{"compound": "monoclinic NaTlSb2Se4", "space_group": "C2/m, No. 12", "method": "PBE+D3", "atomic volume [Å³ per atom]": 27.5}
{"compound": "high quartz (silica)", "system": "pressure: 9 GPa", "method": "hybrid DFT (HSE06)", "theoretical lowest direct band-gap energy E_dir [eV]": 7.755, "observed": "SiO2 (P42/mnm) at ambient pressure: optical gap 8.75 eV (single crystal, 290 K, optical absorption threshold)"}
{"compound": "monoclinic ordered Sc0.75In0.25N", "space_group": "C2/m, No. 12", "method": "DFT (PBEsol)", "atomic volume [Å³ per atom]": 11.5}
{"compound": "GeSnS2", "space_group": "P4mm", "system": "at 8 GPa", "method": "rev-vdW-DF2", "atomic volume [Å³ per atom]": 19.4}
{"compound": "MgZnO2", "space_group": "Pmc21", "system": "+1% uniaxial strain along [100]", "method": "PET-OMat-S+D3(BJ) (machine-learned potential)", "remark": "without LO-TO splitting", "highest-frequency Γ mode without LO–TO splitting [cm-1]": 554}
{"compound": "orthorhombic aluminum tantalate (AlTaO4)", "space_group": "Cmmm, No. 65", "method": "GW (G0W0 from LDA)", "theoretical lowest direct band-gap energy E_dir [eV]": 3.735}
{"compound": "monoclinic copper thiochromite (CuCr2S4)", "space_group": "P2/m, No. 10", "method": "DFT (PBE)", "magnetic moment per atom [μ_B/atom]": 0.72, "observed": "CuCr2S4 (spinel, Fd-3m): saturation moment per atom 0.71 μB"}
{"compound": "MoWO6", "space_group": "P4/mmm", "system": "+1.5% biaxial strain in the (001) plane", "method": "DFT (r2SCAN)", "atomic volume [Å³ per atom]": 14.0}
{"compound": "Zn4TeSe2S", "space_group": "P-42m", "method": "PET-OMat-S+D3(BJ) (machine-learned potential)", "formation enthalpy [eV per atom]": -0.61}
{"compound": "trigonal ordered In0.5Ga0.5Sb", "space_group": "P3m1, No. 156", "method": "DFT (PBEsol)", "remark": "doubtful", "G_VRH [GPa]": 21.41, "E_VRH [GPa]": 55.50, "second-order elastic constant C11 [GPa]": 73.38, "second-order elastic constant C12 [GPa]": 36.12, "second-order elastic constant C13 [GPa]": 23.64, "second-order elastic constant C33 [GPa]": 95.35}
{"compound": "Mg2HfZrO6", "space_group": "I4/m", "method": "DFT (PBEsol)", "conduction-band effective mass [mₑ]": 0.33}
{"compound": "trigonal Si2CGe", "space_group": "P3m1, No. 156", "system": "-0.75% [0001] uniaxial strain", "method": "DFT (PBE)", "near-Fermi-level density of states (DOS, window half-width ≈ 0.4 eV) [states/eV per atom]": 0.176, "elastic strain energy [meV per atom]": 0.453, "axial stress under uniaxial loading (tensile positive) [GPa]": -1.385}
{"compound": "trigonal Y3Al2BN6", "space_group": "P3m1, No. 156", "method": "AM05", "hole effective mass (harmonic mean over directions) [mₑ]": 2.444}
{"compound": "Y3AlP4", "space_group": "Pm-3m", "method": "PET-MAD-S 1.6 (machine-learned potential)", "remark": "without LO-TO splitting", "highest-frequency Γ mode without LO–TO splitting [cm-1]": 295}
{"compound": "hexagonal ordered Ta0.5Nb0.5P", "space_group": "P-6, No. 174", "method": "RPBE", "remark": "doubtful: it includes the strain energy of another functional's geometry", "formation enthalpy [eV per atom]": -0.42}
{"compound": "LuScSi2O7", "space_group": "C2/c", "method": "DFT (PBEsol)", "hole effective mass (harmonic mean over directions) [mₑ]": 2.912}
{"compound": "cubic ZrPd", "space_group": "Pm-3m, No. 221", "system": "at the lattice parameters of TiPd", "method": "DFT (r2SCAN)", "mean distance to the closest neighbouring atom [angstrom]": 2.736, "mean distance between the zirconium site and the 8 closest atoms [angstrom]": 2.736}
{"compound": "Ru11Co", "space_group": "Pmm2", "method": "SevenNet-0 (machine-learned potential)", "remark": "without LO-TO splitting", "highest-frequency Γ mode without LO–TO splitting [cm-1]": 249}
{"compound": "CuGaAl", "space_group": "Fmmm", "system": "+1.5% biaxial strain in the (001) plane", "method": "DFT (PBE)", "near-Fermi-level density of states (DOS, window half-width ≈ 0.2 eV) [states/eV per atom]": 0.339}
{"compound": "orthorhombic PtNi2", "space_group": "Immm, No. 71", "system": "-1% [100] uniaxial strain", "method": "optB86b-vdW", "near-Fermi-level density of states (DOS, window half-width ≈ 0.2 eV) [states/eV per atom]": 1.519, "mean Fermi speed [10⁵ m/s]": 2.674, "spin polarization around the Fermi energy [%]": -66.68, "highest spin magnetic moment among all atomic sites [Bohr magnetons]": 0.666}
{"compound": "tetragonal Pb2HfTiO6", "space_group": "P4/mmm, No. 123", "method": "DFT (PBE)", "atomic volume [Å³ per atom]": 13.4}
{"compound": "cubic Ba2BiSbO6", "space_group": "Fm-3m, No. 225", "system": "+2.4% biaxial (001) strain at constant perpendicular cell length", "method": "DFT (r2SCAN)", "conduction-band effective mass [mₑ]": 0.32}
{"compound": "PrNi2Si2", "space_group": "I4/mmm", "method": "DFT (PBE)", "highest spin magnetic moment among all atomic sites [Bohr magnetons]": 1.924}
{"compound": "tetragonal bismuth oxyselenide (Bi2O2Se)", "space_group": "I4/mmm, No. 139", "system": "+1.5% axial strain along [001] at fixed cross-section", "method": "HSEsol", "theoretical energy band gap [eV]": 1.00}